- Nb2S3Se [P3m1], neutral S vacancy (site 1 of 3), 24-atom cell: PBE+D3(BJ) (remark: doubtful) N(E) within ~0.4 eV of EF 0.561 states/eV per atom
- Hf4C3N [R-3m], neutral N vacancy, 32-atom cell, from the pure elements: PET-OMAD-S (machine-learned potential) formation energy 3.99 eV
- europium cobalt silicide EuCo9Si2 [I41/amd, no. 141], Pt replacing Co (12-fold site), 1 of 18 replaced: PBEsol net spin magnetic moment per cell 30.18 μB, largest local magnetic moment (spin contribution) 6.395 μB
- Al2InAs2Sb [I-4m2, no. 119]: SevenNet-l3i5 (machine-learned potential) mixing energy relative to In3As2Sb and Al3As2Sb in the I-4m2 structure 16.53 meV/atom
- Hf2Se3S [Cm, no. 8], two-dimensional (2D) nanosheet, layer number N = 1: PBE0@PBE calculated Eg (direct) 2.103 eV [observed: bulk Hf2Se3S (alloy, P-3m1): band gap 1.35 eV (300 K, optical absorption edge)]
- 2H-WS2 [P63/mmc], sheet, 1 layer: HSE06 electron affinity (EA) 3.70 eV [observed: WS2 (R3m): electron affinity 3.62 eV (film, 1 layer, inverse photoemission with UPS)]
- NaLaHfSnO6 [I-4]: r2SCAN (remark: doubtful) mean nearest-neighbour distance 2.147 angstrom, c-axis lattice parameter 8.183 angstrom
- PtAs2 (platinum diarsenide) [Pa-3, no. 205]: PBEsol longitudinal acoustic velocity (polycrystalline average) 5.091 km/s, isotropic aggregate VS 2.927 km/s, ΘD (elastic) 370.4 K [observed: Debye temperature 325 K (approximate)]
- hafnium zirconium carbide Hf3ZrC4 [Pmmm, no. 47], neutral Hf antisite on the Zr site, relative to the pure elements, supercell of 32 atoms: PET-OMAD-S (machine-learned potential) formation energy -0.17 eV
- Mo2SeS3 [Cm, no. 8], two-dimensional (2D) nanosheet, layer number N = 1: rev-vdW-DF2 IP 5.93 eV
- indium gallium aluminum arsenide InGa3AlAs5 [Imm2, no. 44]: PBE enthalpy of formation -0.36 eV atom⁻¹
- β-silicon carbide(110) surface, d_slab = 4.6 Å, hydrogen termination: PBEsol+D3 electron affinity (EA) 2.68 eV
- Ti-Ni-Cu compound TiNiCu [I4mm, no. 107]: EAM (force field) (remark: doubtful: it relaxed to a cell whose proportions differ from the given one's by over 8%) volume per atom 13.5 Å3/atom
- Co-Cu compound CoCu2 [C2/m, no. 12], (110)-oriented surface, film thickness 9.4 Å: r2SCAN N(E) within ~0.2 eV of EF 0.544 states/eV per atom, electron spin polarization in an energy window around EF -41.68 %, largest local magnetic moment (spin contribution) 2.044 μB
- Au [Fm-3m], (111) surface, 11.8 Å film: PBE workfunction 5.20 eV [observed: work function 5.31 eV ((111) face)]
- AsFe2SbO6 [R3m]: PBE cell length a 5.636 angstrom, c-axis lattice parameter 14.63 angstrom
- GeSi3 [Amm2, no. 38], at a (11-20) biaxial strain of +0.75%: LDA calculated highest occupied to lowest unoccupied eigenvalue gap 0.194 eV
- Rb2MnS2 [Ibam], Cu substituting for Mn, 1 in 6: PBE (remark: not the ground state) net spin magnetic moment per cell 24 μB, largest local magnetic moment (spin contribution) 4.041 μB
- HfTiO4 (hafnium titanate) [I-4m2, no. 119], (100)-oriented surface, film thickness 7.8 Å: HSE03 IP 7.71 eV
- InGa2Al5N8 [P-42m], Sn substituting for Al (site 2 of 2), 1 in 10: PET-OMat-S (machine-learned potential) substitution energy E_sub 3.95 eV
- IrRh3As4I4, two-dimensional (2D) nanosheet: LDA (remark: doubtful: it includes the strain energy of another functional's geometry) alloy formation energy referenced to the corresponding RhAsI and IrAsI sheets -3.714 meV/atom
- rocksalt indium nitride(110) surface, film thickness 9.8 Å: PBEsol workfunction 4.49 eV
- Ge2SiN4(010) surface [P21/m, no. 11], film thickness 7.6 Å: LDA IP 6.20 eV
- SnPbZrTiO6 [R3m]: r²SCAN+rVV10 bulk modulus K 137 GPa
- MgPbSeTe [R3m], (11-20) surface, 6.4 Å film: GLLB-SC calculated energy band gap 1.80 eV
- chalcopyrite magnesium silicon phosphide, neutral Si antisite on the P site, 32-atom host supercell: HSE06@PBE (remark: doubtful) calculated widest gap in the density of states around EF 1.035 eV [observed: undoped MgSiP2 (chalcopyrite, I-42d): band gap 2.03 eV]
- Zn5Se2Te3 [Cm], Al substituting for Zn (site 1 of 5), 1 in 15: PET-MAD-S 1.6 (machine-learned potential) substitution energy E_sub 0.23 eV
- Ga2NAs(11-20) surface [P3m1, no. 156], film thickness 3.6 Å: PBEsol calculated Eg (direct) 2.028 eV
- Ge2SbAlS5 [P3m1, no. 156], two-dimensional (2D) nanosheet, layer number N = 1: rev-vdW-DF2 (remark: doubtful) electron affinity (EA) 4.39 eV
- zirconium titanium nitride ZrTi4N5 [C2/m, no. 12], (100)-oriented surface, film thickness 4.4 Å: r2SCAN N(E) within ~0.2 eV of EF 0.346 states/eV per atom
- sinoite (disilicon dinitride oxide), neutral N-site vacancy, relative to the pure elements, supercell of 40 atoms: PBEsol (remark: doubtful: it includes the strain energy of another functional's geometry) formation energy 5.53 eV
- BiSb3Te6, neutral Sb vacancy (site 3 of 3) in a sheet, 20-atom cell, from the pure elements: PET-OMat-S (machine-learned potential) formation energy 1.46 eV